Crystal, Space group, Case, Theory, Remark, Result, observed
Sn2ZrS3Se3, Cm, "2D form, 1-layer-thick film", LDA, doubtful, ionisation energy 6.10 eV, -
TaHfSi2, P4/mmm, "neutral vacant Hf site, 32-site supercell, all Δμ = 0 relative to the elemental phases", optB88-vdW, doubtful: it includes the strain energy of another functional's geometry, formation energy 2.81 eV, -
HgCd3Se4, Pm, -, PET-MAD-S 1.6+D3(BJ) (machine-learned potential), -, cell volume per atom 28.6 A^3/atom, -
Hf3SSe5, Cm, -, PET-OMat-S+D3(BJ) (machine-learned potential), -, bulk elastic modulus 39 GPa, -
AlIn3N4, R3m, "neutral vacant N site (site 3 of 4), 32 atoms per supercell", PBE, -, maximum displacement of a host atom from its unrelaxed position 0.153 Å, -
pyrite-type CuSe2, -, -, PET-OMat-S (machine-learned potential), -, cell volume per atom 19.4 A^3/atom, CuSe2 (Pnnm): volume = 19.43 Å³/atom (diffraction)
AgNi, P-6m2, "(11-20) facet, 8.2 Å slab", PBE, doubtful, spin polarization near E_F -61.67 %, -
KAsF6, R-3, "(11-20) facet, 7.4 Å slab", PBEsol, -, ionisation energy 9.61 eV, -
Ge2CO2, I-4m2, -, r2SCAN+D3(BJ), -, calculated band-gap energy 1.97 eV, -
Al2GaIn2P5, Cm, "(010) facet, 4.0 Å slab", PBEsol, -, E_vac − E_CBM 3.63 eV, -
TiO2, -, "thin (001)-oriented layer, roughly 14 Å in thickness, outermost O sites occupied by S", PBEsol, -, calculated minimum direct energy gap 2.225 eV, -
AlCo, -, "thin (110)-oriented layer, roughly 8 Å in thickness, outermost Al sites occupied by Ge", r²SCAN, -, vacuum work function 4.92 eV, -
Te-I, -, -, PET-OMat-S (machine-learned potential), -, cell volume per atom 35.2 A^3/atom, volume = 34.00 Å³/atom (diffraction)
Pt4ScCa, F-43m, "neutral antisite Pt on the Sc sublattice, 24 atoms per supercell", r²SCAN, -, average outward breathing displacement of the defect's nearest neighbours -0.017 Å; maximum displacement of a host atom from its unrelaxed position 0.209 Å, -
CsICl2, R-3m, "(10-10) surface, 7.2 Å film", LDA, doubtful: it includes the strain energy of another functional's geometry, surface energy γ 0.17 J m-2, -
Nb2Ta2C3, R3m, "Mo at the Nb position (3-fold site), site fraction 1/8", PET-OMat-S (machine-learned potential), -, energy of substitution 0.65 eV, -